Formula  Symmetry  System  Method  Remark  Result  experimental value
UB2  P6/mmm  (10-10) surface  DFT-PBE  -  surface energy per unit area 3.04 J/m²  -
BeCaF4  I41/a, #88  -  r²SCAN+rVV10  -  magnetic moment per atom 0.00 μ_B/atom  -
GaRhLa2  Amm2, #38  (001) facet  RPBE  on the second side of (001), nearest to Ga  E_ads(dissociated N2, adjacent fragments, RPBE) -1.91 eV  -
zinc-blende CuI  -  -  hybrid DFT (HSE06)  -  computed band-gap energy 2.71 eV  band gap = 3.1 eV (zincblende)
MgAu2S2  P41212  -  DFT (r2SCAN)  -  V/N 23.1 Å³ per atom  -
GaAs, doped with 10^18 cm⁻³ Zn, grown at 650 °C with anion share 0.5  -  -  Ours   (r²SCAN)  an upper limit  log₁₀(compensating charge density/cm⁻³) 12  -
Mg4SrBaSb4  P-3m1, #164  -  hybrid DFT (HSE06)  -  computed min. direct gap 2.09 eV; ρ 4.29 g/cm^3; formation energy ΔEcp relative to the most competing phases 1 meV per atom  -
Ba impurity in 700-nm-thick Ga21In15N36 with a doping concentration of 1 × 10¹⁷ cm⁻³  -  -  VASP (PBE+U)  -  defect level (VBM = 0) 0.9892 eV; log10 of the nonradiative SRH lifetime -9.04 s; Voc 1.32 V  -
Si: the Si(001) surface with 1 B, 1 Cl and 3 H added, and 1 Si removed, structure 056d23  -  -  Ours   (PBEsol)  -  relative energy (starting structure = 0) -3.53 eV  -
Ga4SbAs3  Pmn21  -  the study of doping limits (r²SCAN+rVV10, against HSE06's band edges)  -  p-type Fermi level limit above Ev -1.02 eV; n-type Fermi-level limit below EC -0.21 eV  -
Sr3SiO5  I4/mcm, #140  -  DFT (r2SCAN)  -  ρ 4.83 g/cm^3; formation energy ΔEcp relative to the most competing phases 11 meV per atom; crystal binding energy relative to isolated atoms 5.91 eV atom⁻¹  -
B2 PdMg  -  -  DFT-PBE  -  ρ 6.70 g/cm^3; formation energy ΔEcp relative to the most competing phases -130 meV per atom; crystal binding energy relative to isolated atoms 3.33 eV atom⁻¹; Fermi-level density of states 0.43 per eV per atom  -
Bi2YO4F  R-3m, #166  -  HSE06+D3  -  ΔHf -2.27 eV atom⁻¹  -
PbCs2Br6  P21/c, #14  -  r²SCAN+rVV10  -  ΔHf -1.29 eV atom⁻¹  -
Gd2ScC2I  P-3m1  (0001) surface, another cut  DFT (r2SCAN)  may be polar  surface energy per unit area 0.97 J/m²  -
Zr6Na2N7  P-3m1, #164  (0001) facet  r²SCAN+rVV10  -  surface energy per unit area 0.53 J/m²  -
GaAs incorporating 20% GaP and 10^17.23 beryllium atoms per cm³, grown at 650 °C with anion share 0.57 under a hydrogen pressure of 10^−1 bar and subsequently heat-treated at 550 °C  -  -  HSE (33% exact exchange) with charged-cell correction  -  acceptor binding energy 0.0242 eV  -
BiLaOSeS  P4/nmm, #129  -  r²SCAN+rVV10  -  computed min. direct gap 0.99 eV  band gap = 0.5 eV (polycrystal, diffuse reflectance)
PtCaGe  Pnma, #62  -  DFT-PBE  -  ρ 8.49 g/cm^3; crystal binding energy relative to isolated atoms 4.63 eV atom⁻¹; Fermi-level density of states 0.45 per eV per atom  -
Ga3Pt4Li  P4/mmm, #123  -  DFT-PBE  -  ΔHf -0.63 eV atom⁻¹  -
GaPtSc  Pnma, #62  -  DFT (r2SCAN)  -  computed band-gap energy 0.00 eV  -
IrSbTe  P213  -  DFT (r2SCAN)  -  V/N 22.3 Å³ per atom  -
HfLi2Br6  R-3, #148  -  r²SCAN+rVV10  -  V/N 26.4 Å³ per atom  -
AlSb, doped with 10^20.15 cm⁻³ Zn, grown at 900 °C with anion share 0.67  -  -  HSE (33% exact exchange) with PBEsol spin-orbit shift  -  acceptor binding energy 0.0337 eV  -